Calculated properties

LDA gives TlSe-type InTe (remark: without LO-TO splitting) a maximum zone-center phonon frequency (no LO-TO splitting) of 187 cm^-1.
PET-OMat-S (machine-learned potential) predicts that CoSe (space group P63/mmc) (fixed TiSe cell) (remark: without LO-TO splitting) has a maximum zone-center phonon frequency (no LO-TO splitting) of 139 cm^-1.
r2SCAN+rVV10 gives ordered W0.5Mo0.5S2 (space group P-6m2) (fixed WMoSe4 cell) (remark: without LO-TO splitting) a maximum zone-center phonon frequency (no LO-TO splitting) of 447 cm^-1.
CHGNet 0.3.0 (machine-learned potential) gives zinc-blende InP (space group F-43m) (-1.5% isotropic strain within the (001) plane) (remark: without LO-TO splitting) a maximum zone-center phonon frequency (no LO-TO splitting) of 187 cm^-1. When unstrained InP (zinc blende (B3), F-43m) is measured, the highest zone-centre phonon is 306.9 cm⁻¹ (confocal micro-Raman).
SevenNet-l3i5 (machine-learned potential) gives B1 AlN (+2% [111] uniaxial strain, lateral dimensions fixed) (remark: without LO-TO splitting) a maximum zone-center phonon frequency (no LO-TO splitting) of 359 cm^-1. As measured, AlN (F-43m) has a highest zone-centre phonon of 646 cm⁻¹ (film, infrared spectroscopic ellipsometry).
PBEsol gives hexagonal close-packed Os (+2% isotropic strain within the (11-20) plane) (remark: without LO-TO splitting) a maximum zone-center phonon frequency (no LO-TO splitting) of 202 cm^-1.
PBE+D3 gives trigonal Te (space group P3121) (+1% uniaxial strain along [1-100]) (remark: without LO-TO splitting) a maximum zone-center phonon frequency (no LO-TO splitting) of 138 cm^-1. Measurements on unstrained Te (P3121) find a highest zone-centre phonon of 141.2 cm⁻¹ (powder, Raman).
PBE predicts that ordered Ge0.125Si0.875 (space group P-4m2) (-3% isotropic strain within the (001) plane) (remark: without LO-TO splitting) has a maximum zone-center phonon frequency (no LO-TO splitting) of 516 cm^-1.
CHGNet 0.3.0+D3(BJ) (machine-learned potential) predicts that Sc2AlN3 (space group P-3m1) (-1.6% uniaxial strain parallel to [0001]) (remark: without LO-TO splitting) has a maximum zone-center phonon frequency (no LO-TO splitting) of 635 cm^-1.
PBE gives Mg4HfSiO8 (space group C2/m) (remark: without LO-TO splitting) a maximum zone-center phonon frequency (no LO-TO splitting) of 717 cm^-1.
EAM (force field) gives Ta3Mo (space group P4/mmm) (-2.25% biaxial strain in the (001) plane) (remark: without LO-TO splitting) a maximum zone-center phonon frequency (no LO-TO splitting) of 206 cm^-1.
RPBE gives CaIn2P2 (space group P63/mmc) (fixed SrIn2P2 cell) (remark: without LO-TO splitting) a maximum zone-center phonon frequency (no LO-TO splitting) of 261 cm^-1.